1. InLaTe2 [R3m]: vdW-DF2 m_h* (harmonic average over directions) 0.335 m_e
2. TiTaW2Mo4 [P4/mmm]: PBEsol ρ(300 K) 4.8 micro-ohm cm
3. CoNi2Cu [R-3m]: PET-OMat-S (machine-learned potential) elastic tensor component C44 67.20 GPa, Poisson's ratio (Hill) 0.304, speed of sound (longitudinal, polycrystalline) 5.663 km s⁻¹, polycrystalline shear wave velocity 3.004 km s⁻¹, elastic-constant Debye temperature T_D 449.2 K
4. Mg2Al2Te4Se [P-3m1], +0.5% [1-100] uniaxial strain: vdW-DF2 elastic strain energy 0.118 meV per atom, axial stress under uniaxial loading (tensile positive) 0.235 GPa
5. CdAgCl3 [P-31m], at the lattice parameters of MgAgCl3: r2SCAN+D4 calculated direct band gap 2.944 eV
6. HgMg4STe4 [R3m]: SOGGA electron effective mass m* 0.10 m_e
7. CdMgSSe [R3m], under biaxial strain of +0.75% in the (0001) plane: r2SCAN elastic strain energy 0.858 meV per atom, avg. in-plane stress (+ = tension) 0.707 GPa
8. V3Cu5 [Amm2]: r2SCAN (remark: doubtful) formation energy from the elements 0.14 eV/atom
9. Ba2Ag2SeTeCl2 [P4mm]: PBEsol (remark: without LO-TO splitting) highest Γ-point phonon frequency 219 cm⁻¹
10. LaIrGaN [P4/nmm], at the lattice parameters of LaPtGaN: HSE06 N(E) within ~0.2 eV of E_F 0.285 states/eV per atom
11. Ba3V2O8 [R-3m]: MACE-MPA-0 (machine-learned potential) atomic volume 16.7 Å³ per atom [experiment: volume 15.79 Å³/atom (diffraction)]
12. Ti2TaVC4 [R-3m]: SG4 atomic volume 9.9 Å³ per atom
13. Au2CaSnSe2Te2 [C2]: SCAN (remark: doubtful: it includes the strain energy of another functional's geometry) formation energy from the elements -0.59 eV/atom
14. In2GaTe3 [P-3m1], under biaxial strain of -1% in the (0001) plane: r2SCAN phonon-limited basal-plane resistivity at 300 K 32.47 micro-ohm cm, ρ_ph(300 K) along c 30.63 micro-ohm cm, electron-phonon coupling constant λ 0.725, electron mean free path λ (300 K) 5.076 nm
15. MoP [P-6m2], under biaxial strain of -3% in the (11-20) plane: PET-OMat-S (machine-learned potential) atomic volume 14.0 Å³ per atom [experiment: unstrained MoP (P-6m2): volume 14.35 Å³/atom (diffraction)]
16. CaAg2SiSTe3 [Cm]: PBEsol atomic volume 28.0 Å³ per atom